Computed values

CrSiSe3 in R-3; DFT-HSE06; calculated minimum direct band gap: 2.37 eV
CuInTe2 in I-42d; DFT-HSE06; calculated minimum direct band gap: 1.04 eV; theoretical density: 5.89 g/cm3; decomposition energy (negative if stable): -66 meV atom⁻¹ [experiment: band gap 1.06 eV, density 6.02 g/cm³ (298 K)]
Ba2AlNbO6 in R-3m; DFT-HSE06; calculated minimum direct band gap: 4.22 eV
SnLiNaTeO6 in R3; DFT-HSE06; calculated minimum direct band gap: 3.30 eV; theoretical density: 5.62 g/cm3; decomposition energy (negative if stable): 69 meV atom⁻¹
NbNaSe2 in P63/mmc; DFT-HSE06; calculated minimum direct band gap: 1.59 eV
NH4SnF3 in Cm; HSE06+D3; calculated minimum direct band gap: 5.61 eV; theoretical density: 3.00 g/cm3; decomposition energy (negative if stable): 17 meV atom⁻¹
ZnYAsO in P4/nmm; DFT-HSE06; calculated minimum direct band gap: 1.81 eV [experiment: band gap 1.9 eV (optical)]
thortveitite-type Mg2As2O7 in C2/m; DFT-HSE06; calculated minimum direct band gap: 5.56 eV
Pb3O4H2 in P-421c; DFT-HSE06; calculated minimum direct band gap: 3.87 eV; calculated energy gap including spin-orbit interaction: 3.54 eV
Cu2NbCl7 in P1; DFT-HSE06; calculated minimum direct band gap: 1.41 eV
Sr2CaMgSn2 in P42/nmc; DFT-HSE06; calculated minimum direct band gap: 0.72 eV
ScZn3NaO5 in P3m1; DFT-HSE06; calculated minimum direct band gap: 3.30 eV; theoretical density: 4.82 g/cm3; decomposition energy (negative if stable): 15 meV atom⁻¹
TaCeN3 in R3c; DFT-HSE06; calculated minimum direct band gap: 2.10 eV
Zn2SeCl2 in I-4m2; DFT-HSE06; calculated minimum direct band gap: 3.13 eV
Rb4P21I in Cmcm; DFT-HSE06; calculated minimum direct band gap: 1.99 eV
Y3Ba2Si2O8F5 in Pba2; DFT-r2SCAN; calculated minimum direct band gap: 5.63 eV
Na2CaC2O6 in R-3; DFT-HSE06; calculated minimum direct band gap: 6.92 eV
In2Tl3F7 in P312; DFT-HSE06; calculated minimum direct band gap: 3.07 eV
Cu4BaTe3 in Cmcm; DFT-HSE06; calculated minimum direct band gap: 0.94 eV
Au2CuKS2 in P21/m; DFT-PBEsol; calculated minimum direct band gap: 1.30 eV
Ca3H4Br2 in I4/mmm; DFT-HSE06; calculated minimum direct band gap: 3.97 eV
CsTaB2O6 in R-3m; DFT-HSE06; calculated minimum direct band gap: 4.56 eV
SnPdYNa in F-43m; DFT-r2SCAN; calculated minimum direct band gap: 1.05 eV
HfLaNS2 in Pnma; DFT-HSE06; calculated minimum direct band gap: 1.56 eV
Ga4As3SCl in Pmn21; DFT-HSE06; calculated minimum direct band gap: 1.51 eV
LaPSe in P21/m; DFT-HSE06; calculated minimum direct band gap: 1.16 eV
tetragonal KSbF6 in P42/mcm; r²SCAN+rVV10; calculated minimum direct band gap: 6.22 eV
SrZnGeO4 in I-4; DFT-HSE06; calculated minimum direct band gap: 4.77 eV
VCu2KS4 in Ama2; DFT-r2SCAN; calculated minimum direct band gap: 1.35 eV
Mg2SnO4 in Pbam; DFT-HSE06; calculated minimum direct band gap: 4.75 eV
In2HfBr6 in P-3; DFT-HSE06; calculated minimum direct band gap: 3.49 eV
GaZnBO4 in I-4; DFT-HSE06; calculated minimum direct band gap: 5.29 eV; theoretical density: 4.72 g/cm3; decomposition energy (negative if stable): 12 meV atom⁻¹